First-principles data

* sodium monophosphide (space group P2_12_12_1, #19): HSE06 hybrid DFT calculated E_g^dir 1.61 eV
* thorium oxide telluride (space group P4/nmm, #129): HSE06 hybrid DFT calculated E_g^dir 0.89 eV [observed: optical gap = 1.45 eV (at an unstated temperature, by optical absorption, on a single crystal)]
* Au2SiS3 (space group C222, #21): HSE06 hybrid DFT calculated E_g^dir 2.74 eV
* Cs6HfTeF8 (space group Fm-3m): HSE06 hybrid DFT calculated E_g^dir 2.87 eV
* KTlO2 (space group R-3m, #166): HSE06 hybrid DFT calculated E_g^dir 2.22 eV, calculated energy gap including spin-orbit interaction 2.06 eV, mass density 7.32 g/cm3, ΔE vs. competing phases -102 meV/atom
* NaTlV2O4(PO4)2 (space group P-1, #2): HSE06 hybrid DFT calculated E_g^dir 3.64 eV, mass density 3.72 g/cm3, ΔE vs. competing phases 24 meV/atom
* Ti2GeO6 (space group P4_2/mnm, #136): HSE06 hybrid DFT calculated E_g^dir 2.98 eV, calculated energy gap including spin-orbit interaction 2.98 eV
* BaCu2O4 (space group Imma): r2SCAN+U calculated E_g^dir 1.80 eV